Computed values

Formula	Space group	System	observed	Functional	Remark	Top optical phonon [cm-1]
MgLa2Zn intermetallic	P4/mmm	-	-	MACE-MPA-0 (machine-learned potential)	without LO-TO splitting	178
molybdenum vanadium selenide (MoVSe4)	P-6m2	on the lattice of MoVS4	-	rVV10	without LO-TO splitting	358
gallium aluminum nitride (Ga2AlN3)	I-4m2	at 2.5 GPa	-	DFT (PBEsol)	without LO-TO splitting	744
MgGaTlSe2Te2	C2	-	-	DFT (r2SCAN)	without LO-TO splitting	258
BaVPO6	P312	-	-	PET-OMAD-S (machine-learned potential)	without LO-TO splitting	756
SrCd2O3	Immm	-	-	DFT (r2SCAN)	without LO-TO splitting	560
zincblende boron nitride	-	+3% shear strain between [110] and [001]	unstrained BN (zinc blende (cubic), F-43m): highest zone-centre phonon = 1056 cm⁻¹ (Raman scattering)	GFN1-xTB (tight binding)	without LO-TO splitting	1040
GePb2C2Sn	P3m1	-	-	DFT (PBEsol)	without LO-TO splitting	571
cadmium mercury selenide (CdHgSe2)	P-4m2	at 8 GPa	-	PET-OMAD-S (machine-learned potential)	without LO-TO splitting	227
YSc3In2N6	P3m1	+3% biaxial strain in the (10-10) plane	-	DFT (r2SCAN)	without LO-TO splitting	611
potassium lithium palladium oxide (KLiPdO2)	C2/m	-	-	hybrid DFT (HSE06)	without LO-TO splitting	606
Pd2Cl5F3	Cm	-2.4% biaxial strain in the (001) plane	-	CHGNet 0.3.0 (machine-learned potential)	without LO-TO splitting	493